Computed values

GAM predicts that tetragonal In₂Ga₂BAs₅ (space group No. 119) (remark: without LO-TO splitting) has a top optical phonon of 514 cm-1.
PET-OMat-S (machine-learned potential) predicts that rhombohedral Mg₆SeTe₅ (space group No. 146) (remark: without LO-TO splitting) has a top optical phonon of 268 cm-1.
PBEsol gives Zr3N2 (space group R-3m) (+2.4% uniaxial strain along [1-100]) (remark: without LO-TO splitting) a top optical phonon of 486 cm-1.
MACE-MPA-0 (machine-learned potential) gives rhombohedral KTlGe₂Br₆ (space group No. 146) (remark: without LO-TO splitting) a top optical phonon of 203 cm-1.
HSE06 gives orthorhombic cesium lithium fluoride (CsLi₂F₃) (space group No. 71) (remark: without LO-TO splitting) a top optical phonon of 421 cm-1.
HSE06+D3(BJ) gives Ti3S3Se2Te (space group R3) (remark: without LO-TO splitting) a top optical phonon of 390 cm-1.
r²SCAN gives tetragonal zirconium platinum aluminum antimonide (Zr₂Pt₂AlSb) (space group No. 122) (remark: without LO-TO splitting) a top optical phonon of 307 cm-1.
PET-OMAD-S (machine-learned potential) predicts that monoclinic In₂GaAs₂Sb (space group No. 8) (remark: without LO-TO splitting) has a top optical phonon of 240 cm-1.
r²SCAN predicts that monoclinic MnCoNi₁₀ intermetallic (space group No. 12) (remark: without LO-TO splitting) has a top optical phonon of 309 cm-1.
r²SCAN predicts that orthorhombic zirconium boride (Zr₃B₄) (space group No. 71) (remark: without LO-TO splitting) has a top optical phonon of 689 cm-1.
optB88-vdW predicts that trigonal GaAl₃AsSb₃ (space group No. 156) (remark: without LO-TO splitting) has a top optical phonon of 339 cm-1.
PBEsol predicts that MgPb2ZnSe4 (space group P-42m) (on the lattice of MgCd2ZnSe4) (remark: without LO-TO splitting) has a top optical phonon of 348 cm-1.
r²SCAN predicts that Cr7Ge (space group Pm-3) (+1% biaxial strain in the (001) plane, other dimensions held) (remark: without LO-TO splitting) has a top optical phonon of 320 cm-1.
Experimentally, BiPO4 (P21/c) has a highest zone-centre phonon of 1076 cm⁻¹ (FTIR of powder). PBEsol predicts that tetragonal bismuth(III) phosphate (space group No. 88) (remark: without LO-TO splitting) has a top optical phonon of 929 cm-1.
SevenNet-0 (machine-learned potential) gives cubic YNi₄Cu intermetallic (space group No. 216) (remark: without LO-TO splitting) a top optical phonon of 318 cm-1.
SOGGA11 predicts that RbNbSe3 (space group Cmc21) (+2% biaxial strain in the (001) plane) (remark: doubtful: it relaxed to a cell whose proportions differ from the given one's by over 8%; without LO-TO splitting) has a top optical phonon of 318 cm-1.
PBEsol predicts that Ta2CSn (space group R-3m) (remark: without LO-TO splitting) has a top optical phonon of 693 cm-1.
PBEsol predicts that monoclinic barium tin lead oxide (Ba₂SnPbO₆) (space group No. 12) (uniaxially strained by +2% along [100], zero transverse strain) (remark: without LO-TO splitting) has a top optical phonon of 636 cm-1.
r²SCAN gives tetragonal HfTiAu₂ intermetallic (space group No. 99) (remark: without LO-TO splitting) a top optical phonon of 253 cm-1.
r²SCAN predicts that monoclinic gallium aluminum antimonide (GaAl₃Sb₄) (space group No. 8) (remark: without LO-TO splitting) has a top optical phonon of 335 cm-1.
r²SCAN predicts that trigonal AlB₅N₆ (space group No. 156) (at p = 2.5 GPa) (remark: without LO-TO splitting) has a top optical phonon of 1275 cm-1.
PBEsol gives BaSrCuGa (space group R3m) (remark: without LO-TO splitting) a top optical phonon of 174 cm-1.
PBEsol gives orthorhombic sodium lithium thallium iodide (Na₂LiTlI₄) (space group No. 65) (+1% isotropic strain within the (010) plane) (remark: without LO-TO splitting) a top optical phonon of 195 cm-1.
PET-OMat-S (machine-learned potential) gives CaPdGa2Sn (space group I4mm) (remark: without LO-TO splitting) a top optical phonon of 180 cm-1.
r²SCAN gives In3SeS (space group P2/m) (remark: without LO-TO splitting) a top optical phonon of 210 cm-1.
optB88-vdW predicts that tetragonal InSn intermetallic (space group No. 123) (+2% axial strain in the [100] direction) (remark: doubtful: the k-mesh, or the interpolation on it, may be too coarse; without LO-TO splitting) has a top optical phonon of 84 cm-1.
rVV10 gives monoclinic BiSbSTe₂ (space group No. 8) (-1% axial strain in the [010] direction) (remark: without LO-TO splitting) a top optical phonon of 203 cm-1.
PBEsol predicts that tetragonal yttrium rhodium germanide (YRhGe₃) (space group No. 107) (remark: without LO-TO splitting) has a top optical phonon of 283 cm-1.
PET-OMat-S (machine-learned potential) predicts that MoSi2-type Ti₂Pd (space group No. 139) ((100) biaxial strain, ε∥ = -4.5%, ε⊥ = 0) (remark: without LO-TO splitting) has a top optical phonon of 354 cm-1.
PET-MAD-S 1.6 (machine-learned potential) predicts that orthorhombic Sc₃As₂S (space group No. 71) (at p = 5 GPa) (remark: without LO-TO splitting) has a top optical phonon of 292 cm-1.
MACE-MPA-0 (machine-learned potential) predicts that orthorhombic Si₂Ge₃C (space group No. 44) (under +1.5% shear between [010] and [100]) (remark: without LO-TO splitting) has a top optical phonon of 485 cm-1.
PBEsol predicts that tetragonal zirconium titanium copper nitride (ZrTi₂CuN) (space group No. 123) (remark: without LO-TO splitting) has a top optical phonon of 694 cm-1.